r2SCAN predicts that InZnCsCl6 (P312, trigonal) (remark: doubtful) has a hole mass (harmonic mean over directions) of 2.918 m_e. r2SCAN+D3(BJ) gives C8H26Al2N4 (P-1, triclinic) (P = 4.5 GPa) a hole mass (harmonic mean over directions) of 3.153 m_e. r2SCAN+D3(BJ) gives C10H10O4S2 (P-1, triclinic) a hole mass (harmonic mean over directions) of 1.523 m_e. PBEsol gives zircon-type lutetium orthovanadate (remark: doubtful) a hole mass (harmonic mean over directions) of 6.739 m_e. HSE06+D3 gives carbon disulfide (CS2) (P42/mnm, tetragonal) (remark: doubtful) a hole mass (harmonic mean over directions) of 1.123 m_e. r2SCAN predicts that vacancy-ordered double perovskite Rb2SeBr6 (Fm-3m, cubic) (P = 4 GPa) (remark: doubtful) has a hole mass (harmonic mean over directions) of 0.861 m_e. rVV10 predicts that C7H8S (P21, monoclinic) has a hole mass (harmonic mean over directions) of 6.272 m_e. PBEsol gives BaScAgSe3 (P21/m) (+1.6% biaxial strain in the (001) plane) a hole mass (harmonic mean over directions) of 0.444 m_e, an energy relative to the unstrained cell of 2.964 meV/atom and a mean in-plane stress, positive in tension of 1.247 GPa. PBEsol predicts that InGa2BP4 (P-4m2) has a hole mass (harmonic mean over directions) of 0.221 m_e. rev-vdW-DF2 predicts that Ag2BaC2O6 (P-3, trigonal) (remark: doubtful) has a hole mass (harmonic mean over directions) of 2.959 m_e. rVV10 gives C8H14O4 (P1, triclinic) (P = 1.5 GPa) (remark: doubtful) a hole mass (harmonic mean over directions) of 3.326 m_e. PBEsol gives Al4InSb4As (I-4, tetragonal) a hole mass (harmonic mean over directions) of 0.168 m_e, a shear modulus (Hill average) of 28.62 GPa, a Young's modulus (Hill average) of 73.08 GPa, an elastic constant C11 of 86.81 GPa and an elastic constant C12 of 35.26 GPa. PBEsol gives Sr2Ca2SbBiSe (I4mm) a hole mass (harmonic mean over directions) of 0.304 m_e. r2SCAN+D3(BJ) gives InAlCl6 (C2/c, monoclinic) a hole mass (harmonic mean over directions) of 2.330 m_e. PBEsol predicts that HgMg4S5 (I-4) (+4.5% uniaxial strain along [110]) has a hole mass (harmonic mean over directions) of 0.628 m_e, an energy relative to the unstrained cell of 5.706 meV/atom and a uniaxial stress, positive in tension of 1.848 GPa. rSCAN gives W2Mo2Se3Te5 (P3m1) (-1.5% biaxial strain in the (0001) plane) (remark: doubtful) a hole mass (harmonic mean over directions) of 0.738 m_e. HLE16 gives MgPb3S4 (P4/mmm, tetragonal) a hole mass (harmonic mean over directions) of 0.239 m_e. LDA predicts that C14H16Cl2N2O6 (P-1) (at 4 GPa) (remark: doubtful) has a hole mass (harmonic mean over directions) of 3.078 m_e. GAM gives delta-gallium selenide (P63mc, hexagonal) ([1-100], [11-20] shear strain component = +1.5%) a hole mass (harmonic mean over directions) of 0.279 m_e. In experiments on GaSe (P63mc), the hole mass is 1.33 m_e (film, 2 layers, in the basal plane, room-temperature ARPES). PBEsol predicts that Na2SiMoN4 (I-4) (remark: doubtful) has a hole mass (harmonic mean over directions) of 1.589 m_e. TASK gives Cd3Mg2S3Te2 (R3m, rhombohedral) a hole mass (harmonic mean over directions) of 0.416 m_e. LAK gives Sn2ZrS4Se2 (Cm, monoclinic) (uniaxially strained by +2.4% along [010], zero transverse strain) (remark: doubtful) a hole mass (harmonic mean over directions) of 0.517 m_e. mBJ gives HfSiO4 (Cmmm) (+2.4% biaxial strain in the (010) plane) a hole mass (harmonic mean over directions) of 1.944 m_e. LAK gives CBrN (Pmmn, orthorhombic) (P = 1.5 GPa) a hole mass (harmonic mean over directions) of 1.489 m_e.